At the AM05 level, Pb3P2As4I4 (P3m1) (on the lattice of Ba3P2As4I4) (remark: doubtful: it relaxed to a cell whose proportions differ from the given one's by over 8%) shows a calculated band gap of 0.00 eV.

According to DFT (PBE), the indium gallium phosphide In2GaP3 (Cc) has a formation energy of -0.28 eV/atom.

Experimentally, NbO2 (I41/a) at ambient pressure has a volume of 11.71 Å³/atom (diffraction). According to revTPSS, rutile NbO2 (at 6 GPa) (remark: doubtful: the pseudopotential, basis or grid may have caused an error) has a volume of 11.9 Å³/atom.

At the MACE-MPA-0+D3(BJ) (machine-learned potential) level, Ga4AsSb3 (R3m) (+3% biaxial strain in the (0001) plane) shows an energy relative to the unstrained cell of 17.00 meV/atom and a mean in-plane stress, positive in tension of 3.188 GPa.

At the DFT (PBEsol) level, ScVNi2 (P4/mmm) shows a density of states within about 0.2 eV of the Fermi level of 1.269 states/eV per atom and a mean Fermi velocity of 2.343 10⁵ m/s.

According to DFT (PBE), the zinc manganese selenide ZnMn2Se4 (Fd-3m) ((001)-plane biaxial strain: +1.2%) has a volume of 21.9 Å³/atom.

According to DFT (PBEsol), the scandium indium nitride Sc5InN6 (C2/m) (remark: doubtful) has an electron effective mass of 0.43 m_e.

According to DFT (PBEsol), intermetallic LaPb2 (P6/mmm) (remark: without LO-TO splitting) has a highest zone-center phonon of 91 cm-1.

According to rSCAN, CuRu2P2I2 (F-43m) has a density of states within about 0.4 eV of the Fermi level of 0.403 states/eV per atom.

At the PBE+D3(BJ) level, Mg3SSe2 (Imm2) (remark: doubtful) shows a hole mass (harmonic mean over directions) of 1.050 m_e.

At the PW91 level, the sodium antimonide NaSb (P4/mmm) (in the NaPb lattice) shows a density of states within about 0.2 eV of the Fermi level of 0.349 states/eV per atom and a mean Fermi velocity of 10.88 10⁵ m/s.

According to DFT (PBEsol), SrCaTa2O6 (I-42m) has a density of states within about 0.2 eV of the Fermi level of 0.263 states/eV per atom.

At the DFT (PBEsol) level, wurtzite SiGe shows a volume of 21.5 Å³/atom.

At the DFT (PBEsol) level, the lead tin oxide PbSnO3 (P4mm) shows a lowest optical phonon at the zone centre (negative if imaginary) of -65.93 cm⁻¹.

At the DFT-LDA level, NiIBr (R3m) shows a calculated band gap of 0.00 eV.

According to r2SCAN meta-GGA, the hafnium titanium oxide Hf3TiO8 (Amm2) (remark: doubtful) has an electron effective mass of 2.62 m_e.

At the DFT-LDA level, the zinc tin oxide ZnSnO2 (P4mm) shows a volume of 16.0 Å³/atom.

When MgCl2 (P-3m1) is measured, the volume is 22.68 Å³/atom (diffraction). At the DFT-LDA level, CdI2-type MgCl2 shows a volume of 20.9 Å³/atom.

At the DFT (PBE) level, a sheet of WSeTe (remark: doubtful) shows an ionization potential of 4.59 eV.

According to PBE+D3(BJ), Sb2SSeTe (R3m) (+0.75% biaxial strain in the (0001) plane) has a calculated smallest direct gap of 0.527 eV.

According to AM05, the scandium aluminum nitride ScAlN2 (R-3m) has a volume of 9.7 Å³/atom.

At the DFT (PBEsol) level, intermetallic Cu2NiSn (Amm2) (+1.5% strain applied along the [100] axis) shows a longest distance from Cu to its first shell of neighbours of 2.892 Å and a mean transverse strain of -0.490 %.

At the DFT (PBEsol) level, Li4TaBiNb2O12 (R3) shows a lattice constant a of 5.176 Å, a lattice constant c of 27.80 Å, a density of 6.144 g/cm³, a mean distance to the nearest neighbour of 1.950 Å, a shortest distance from Li to its first shell of neighbours of 1.957 Å and a longest distance from Li to its first shell of neighbours of 2.253 Å.

According to vdW-DF-C09, Al3B5N8 (Imm2) has a calculated band gap of 2.40 eV.